DFT results

HfTiTa2O8 (I4/mmm) by PBEsol -> density ρ 9.855 g/cm^3, average distance from each atom to its closest neighbor 2.128 Å, unit-cell parameter a 4.944 Å, cell length c 9.873 Å, average distance between Hf and its 8 nearest neighbours 2.161 Å, average distance between Ti and its 8 nearest neighbours 2.156 Å
Hf3Nb5C7N (Amm2) by r²SCAN -> density ρ 9.844 g/cm^3, average distance from each atom to its closest neighbor 2.236 Å, unit-cell parameter a 4.518 Å, b-axis length 6.399 Å, cell length c 12.81 Å, average distance between N and its 6 nearest neighbours 2.289 Å
HgInGaTe4 (I-4) by r²SCAN -> density ρ 6.225 g/cm^3, average distance from each atom to its closest neighbor 2.703 Å, unit-cell parameter a 6.138 Å, cell length c 12.68 Å, average distance between In and its 4 nearest neighbours 2.830 Å, average distance between Ga and its 4 nearest neighbours 2.649 Å
Si2SeS3 (Cm) by PBE+D3(BJ) -> density ρ 2.586 g/cm^3, average distance from each atom to its closest neighbor 2.168 Å, unit-cell parameter a 11.12 Å, b-axis length 5.597 Å, cell length c 5.481 Å, angle β between the conventional lattice vectors a and c 119.4 °
Al4CoRu3 (Im-3m) by PBE -> density ρ 7.422 g/cm^3, average distance from each atom to its closest neighbor 2.575 Å, unit-cell parameter a 5.947 Å, average distance between Ru and its 8 nearest neighbours 2.575 Å, average distance between Co and its 8 nearest neighbours 2.575 Å
Na2TaNbO6 (Fm-3m) by PBE -> density ρ 5.488 g/cm^3, average distance from each atom to its closest neighbor 2.152 Å, unit-cell parameter a 7.954 Å, average distance between Na and its 12 nearest neighbours 2.812 Å
HfZrTi2O8 (Pm) by PBE -> density ρ 5.798 g/cm^3, average distance from each atom to its closest neighbor 2.002 Å, unit-cell parameter a 4.747 Å, b-axis length 3.129 Å, cell length c 9.514 Å, angle β between the conventional lattice vectors a and c 90.06 °
SnSiC2 (P-4m2) by PBE -> density ρ 5.380 g/cm^3, average distance from each atom to its closest neighbor 1.997 Å, average distance between Si and its 4 nearest neighbours 1.943 Å, average distance between Sn and its 4 nearest neighbours 2.160 Å
Zr2SiGeO8 (Pmmm) by r²SCAN -> density ρ 5.215 g/cm^3, average distance from each atom to its closest neighbor 1.922 Å, unit-cell parameter a 3.030 Å, b-axis length 6.505 Å, cell length c 6.642 Å, average distance between Zr and its 6 nearest neighbours 2.049 Å
NaLi3C2O6 (C2/m) by PBEsol -> density ρ 2.191 g/cm^3, average distance from each atom to its closest neighbor 1.554 Å, unit-cell parameter a 9.216 Å, b-axis length 4.875 Å, cell length c 5.577 Å, angle β between the conventional lattice vectors a and c 97.63 °
Si4GeC2Sn (P3m1) by PBEsol -> density ρ 4.113 g/cm^3, average distance from each atom to its closest neighbor 2.060 Å, unit-cell parameter a 3.565 Å, cell length c 12.02 Å, average distance between Ge and its 4 nearest neighbours 2.371 Å, average distance between C and its 4 nearest neighbours 2.092 Å
Cd3Hg3S3Te2Se (P31m) by PBE -> density ρ 6.269 g/cm^3, average distance from each atom to its closest neighbor 2.648 Å, unit-cell parameter a 7.614 Å, cell length c 7.224 Å, average distance between Se and its 4 nearest neighbours 2.687 Å, average distance between Te and its 4 nearest neighbours 2.829 Å
Ge2BiSbTe5 (Cm) by PBEsol -> density ρ 6.750 g/cm^3, average distance from each atom to its closest neighbor 2.851 Å, unit-cell parameter a 13.44 Å, b-axis length 6.040 Å, cell length c 9.468 Å, angle β between the conventional lattice vectors a and c 134.5 °
Si6Sn3GeC2 (P3) by PBEsol -> density ρ 4.493 g/cm^3, average distance from each atom to its closest neighbor 2.054 Å, unit-cell parameter a 6.516 Å, cell length c 6.244 Å, average distance between Ge and its 4 nearest neighbours 2.482 Å, average distance between C and its 4 nearest neighbours 1.982 Å
Hf2ZrTi5N4 (Amm2) by PBEsol -> density ρ 7.759 g/cm^3, average distance from each atom to its closest neighbor 2.101 Å, unit-cell parameter a 6.198 Å, b-axis length 6.947 Å, cell length c 7.392 Å, average distance between Zr and its 3 nearest neighbours 2.226 Å
Mg3CdO4 (P3m1) by PBEsol -> density ρ 4.002 g/cm^3, average distance from each atom to its closest neighbor 1.995 Å, unit-cell parameter a 3.336 Å, cell length c 10.73 Å, average distance between Cd and its 4 nearest neighbours 2.165 Å, average distance between Mg and its 4 nearest neighbours 1.995 Å
YScGeSiO7 (P1) by PBEsol -> density ρ 4.160 g/cm^3, average distance from each atom to its closest neighbor 1.769 Å, unit-cell parameter a 4.793 Å, b-axis length 5.483 Å, cell length c 5.556 Å, average distance between Sc and its 6 nearest neighbours 2.114 Å
alpha-molybdenum disilicide (I4/mmm) by PBEsol -> density ρ 6.338 g/cm^3, average distance from each atom to its closest neighbor 2.587 Å, average distance between Mo and its 10 nearest neighbours 2.604 Å; vs experiment: density 6.2 g/cm³ (tetragonal, 293 K)
Li2ZnSi2O6 (P2) by PBE -> density ρ 2.708 g/cm^3, average distance from each atom to its closest neighbor 1.724 Å, unit-cell parameter a 5.274 Å, b-axis length 5.806 Å, cell length c 5.316 Å, angle β between the conventional lattice vectors a and c 119.3 °
Ba3CdInSb4 (Cm) by PBE -> density ρ 5.691 g/cm^3, average distance from each atom to its closest neighbor 3.183 Å, unit-cell parameter a 17.88 Å, b-axis length 5.041 Å, cell length c 7.839 Å, angle β between the conventional lattice vectors a and c 111.5 °
Yb2SeS (P4/mmm) by r²SCAN -> density ρ 8.211 g/cm^3, average distance from each atom to its closest neighbor 2.848 Å, average distance between Se and its 6 nearest neighbours 2.848 Å, average distance between S and its 6 nearest neighbours 2.848 Å
Ta2WPtSi2Ge2 (Pm) by PBE -> density ρ 12.31 g/cm^3, average distance from each atom to its closest neighbor 2.540 Å, unit-cell parameter a 4.811 Å, b-axis length 4.330 Å, cell length c 6.168 Å, angle β between the conventional lattice vectors a and c 98.45 °
Ta3Ti (Fm-3m) by PBE -> density ρ 13.65 g/cm^3, average distance from each atom to its closest neighbor 2.858 Å, unit-cell parameter a 6.599 Å, average distance between Ta and its 8 nearest neighbours 2.858 Å, average distance between Ti and its 8 nearest neighbours 2.858 Å
Zr8CN7 (Fm-3m) by PBE -> density ρ 7.109 g/cm^3, average distance from each atom to its closest neighbor 2.298 Å, unit-cell parameter a 9.224 Å, average distance between N and its 6 nearest neighbours 2.309 Å, average distance between C and its 6 nearest neighbours 2.285 Å
MgAlInS4 (Imma) by PBE -> density ρ 3.311 g/cm^3, average distance from each atom to its closest neighbor 2.480 Å, unit-cell parameter a 7.380 Å, b-axis length 7.529 Å, cell length c 10.63 Å, average distance between In and its 6 nearest neighbours 2.621 Å
ZrTi2N3 (Immm) by PBE -> density ρ 6.022 g/cm^3, average distance from each atom to its closest neighbor 2.143 Å, unit-cell parameter a 3.092 Å, b-axis length 4.397 Å, cell length c 9.287 Å, average distance between Zr and its 6 nearest neighbours 2.227 Å
C14 SrMg2 (P63/mmc) by PBEsol -> density ρ 2.478 g/cm^3, average distance from each atom to its closest neighbor 3.321 Å, unit-cell parameter a 6.442 Å, cell length c 10.16 Å, average distance between Sr and its 16 nearest neighbours 3.776 Å; vs experiment: a = 6.439, c = 10.494 Å (MgZn2 type (C14))
In2AsN (P4/mmm) by PBEsol -> density ρ 7.372 g/cm^3, average distance from each atom to its closest neighbor 2.614 Å, average distance between N and its 6 nearest neighbours 2.618 Å, average distance between As and its 6 nearest neighbours 2.618 Å
In2AlGaTe4 (P3m1) by r2SCAN+D3(BJ) -> density ρ 5.213 g/cm^3, average distance from each atom to its closest neighbor 2.692 Å, unit-cell parameter a 4.186 Å, cell length c 17.57 Å, average distance between Ga and its 4 nearest neighbours 2.649 Å, average distance between Al and its 4 nearest neighbours 2.642 Å
NaBaBi (P-62m) by PBEsol -> density ρ 5.704 g/cm^3, average distance from each atom to its closest neighbor 3.386 Å, unit-cell parameter a 8.551 Å, cell length c 5.094 Å, average distance between Bi and its 9 nearest neighbours 3.469 Å; vs experiment: a = 8.591, c = 5.091 Å (diffraction)
BiSb3Se2S4 (Cm) by PBE+D3(BJ) -> density ρ 5.735 g/cm^3, average distance from each atom to its closest neighbor 2.737 Å, unit-cell parameter a 18.53 Å, b-axis length 3.952 Å, cell length c 6.858 Å, angle β between the conventional lattice vectors a and c 97.19 °
CdAgAsO4 (Cmcm) by PBEsol -> density ρ 6.362 g/cm^3, average distance from each atom to its closest neighbor 1.868 Å, unit-cell parameter a 5.749 Å, b-axis length 9.339 Å, cell length c 6.984 Å, average distance between As and its 4 nearest neighbours 1.724 Å